| Crystal | Symmetry | Case | measured | Functional | Remark | Result |
|---|---|---|---|---|---|---|
| Hf3NSi3TaV (10-10) surface | P-31m | - | - | r²SCAN | - | surface energy 2.28 J/m2 |
| lead nickel vanadate | R-3 | - | - | r²SCAN+U | - | theoretical density 5.89 g/cc; E_hull (compound itself excluded from the hull) 37 meV per atom |
| ilmenite-type lithium tantalate | - | - | LiTaO3 (R3c): volume 10.57 Å³/atom (293 K, diffraction) | r²SCAN | - | atomic volume 11.2 Å3/atom |
| Ca3GaO | Pm-3m | - | - | GGA-PBEsol | - | bulk modulus B 56 GPa |
| N3PSr2 | Cmce | - | - | r²SCAN+rVV10 | - | Wulff-averaged surface energy 1.07 J/m2; fraction of the Wulff shape covered by the predominant {hkl} family 37 %; flatness of the Wulff polyhedron 1.19; elongation of the Wulff shape 1.1; sphericity of the equilibrium crystal shape 0.87; formation energy E_f of 5 nm NPs -1.147 eV per atom |
| As3Br2ClZn6 | I2_12_12_1 | - | - | HSE | - | calculated bandgap 2.21 eV |
| Al2GeN4Zn | Pmn2_1 | - | - | HSE06 with spin-orbit coupling where it matters, averaged at 300 K, over all directions | - | direction-averaged hole mass from HSE06 1.68 mₑ |
| GdSn22TaO48 | Cmm2 | - | - | r²SCANh | the magnetic order is undecided | maximum local magnetic moment 6.83 μ_B; magnetic polarization J 0.09 T |
| In3Pt3Sn4 (110) surface | Im-3m | - | - | r²SCAN | - | work function φ 4.12 eV |
| La5OPb3 | I4/mcm | - | - | r²SCAN | - | ΔEf -1.36 eV per atom |
| Pt4InSn3 | P63/mmc | interstitial H | - | r²SCAN | - | E_bind (single H interstitial) -0.76 eV; excess volume of the cell with one added H atom over the pristine cell 5.0 Å3; ΔM_tot of the cell on adding one H atom 0.00 μ_B |
| F4Hg2O3S | P2_1/c | - | - | HSEsol | - | net magnetic moment μ 0.00 μ_B/atom |